Computed values

With r2SCAN meta-GGA, we obtain for In3AlSb4 (space group P-43m) an average static dielectric constant of 15.2, a mean polar phonon frequency of 24 meV and an average phonon energy of 17 meV.

With r2SCAN meta-GGA, we obtain for C49 HfSi<sub>2</sub> a volumetric expansion from zero-point vibrations relative to the static lattice of 0.50 % of volume, a mean atomic volume V<sub>at</sub> (T = 300 K) of 16.34 Å^3/atom, a ρ(300 K) of 7.95 g/cm3, a static bulk modulus of 132 GPa, a bulk modulus at 0 K of 130 GPa and a bulk modulus at 300 K of 128 GPa. When HfSi2 (Cmcm) is measured, the volume is 16.23 Å³/atom (diffraction) and the density is 8.03 g/cm³ (theoretical density).